Calculated properties

When Pd6Au2Bi (C2/m) is calculated with r²SCAN, the unscreened plasma energy of the conduction electrons is 3.51 eV, the lowest bare plasma energy over all polarisations is 3.24 eV, the quasi-static Q_LSPR (−ε1/ε2) at 633 nm is 0.57, the opaque-surface solar absorptance α_sol is 33 %, the T_lum (film thickness 10 nm) is 23 % and the spectral width of the indefinite-permittivity range is 0.00 eV.

When ZnBaAsO (#164) is calculated with r²SCAN, the calculated bandgap is 0.0 eV.

We ran r²SCAN on La2Cu4InGa3 (P-4m2) and found that its magnitude of the In quadrupole coupling constant is 165 MHz and its highest pure quadrupole resonance frequency of indium is 27.6 MHz.

When ZnCuCoZr2 (#11) is calculated with r²SCAN, the largest magnetic moment from the spin density integrated over an atomic sphere is 0.92 μ_B.

When Mn7SbP12O48 (#1) is calculated with r2SCAN+U, the mean net atomic charge of Mn from Bader analysis is 2.17 e, the mean net atomic charge of Sb from Bader analysis is 3.33 e, the mean net atomic charge of P from Bader analysis is 3.90 e and the mean net atomic charge of O from Bader analysis is -1.36 e.

We ran r²SCAN on UKBS4 (#11) and found that its shortest B–S distance is 1.93 Å, its shortest U–S distance is 2.66 Å and its shortest K–S distance is 3.30 Å.

When Ga4Pd3ScLa2 (#115) is calculated with r²SCAN, the plasma energy ħω_p is 3.80 eV, the rms Fermi velocity ⟨v_F²⟩^(1/2) is 4.01 ×10⁵ m/s, the ρ·λ is 15.2 ×10⁻¹⁶ Ω m², the minimum plasma frequency is 1.83 eV, the ħω_p (max) is 4.47 eV and the ρ × λ (best axis) is 11.1 ×10⁻¹⁶ Ω m².

We ran r²SCAN on Sc2CuCsS4 (#63) and found that its shortest Cu–S distance is 2.27 Å, its shortest Sc–S distance is 2.56 Å and its shortest Cs–S distance is 3.23 Å.

When Ga2Te3 (#9) is calculated with r2SCAN+rVV10, the ⟨V_Bader⟩(Ga) is 18.2 Å^3 and the ⟨V_Bader⟩(Te) is 39.8 Å^3.

We ran r²SCAN on osmium-189 Mössbauer spectra of OsNiF6 (#148) and found that its osmium isomer shift δIS (rel. to Ir-189 source) is 1.66 mm/s.

We ran HSE06 on TaTe4 (#124) and found that its calculated bandgap is 0.0 eV. As measured, it has a band gap of 0 eV (metallic, no gap).

When V5W11 (P4/mmm) is calculated with r²SCAN, the calculated bandgap is 0.0 eV.

We ran r2SCAN with spin–orbit coupling on PdCs2Cl4 (#123) and found that its magnitude of the valence-band spin splitting is 0.00 meV, its spin-splitting coefficient αVB is 0.00 eV Å, its conduction-band spin splitting is 0.00 meV and its spin-splitting parameter α of the conduction band is 0.00 eV Å.

When Ag2MnF8 (P-3m1) is calculated with r2SCAN+U, the energy offset ΔE to the next same-spin valence band is 0.00 eV.

When SnMn3N antiperovskite is calculated with r²SCAN, the G-modulus is 59.7 GPa, the Young's modulus of elasticity is 147 GPa, the Poisson coefficient is 0.23, the calculated density is 7.24 g/cc, the inverse volume compressibility is 90.2 GPa and the universal anisotropy index (5G_V/GR + KV/KR − 6) is 0.17.

We ran r²SCAN on Cs3SmSb2O6 (P-3m1) and found that its CBM effective mass is 1.60 m0.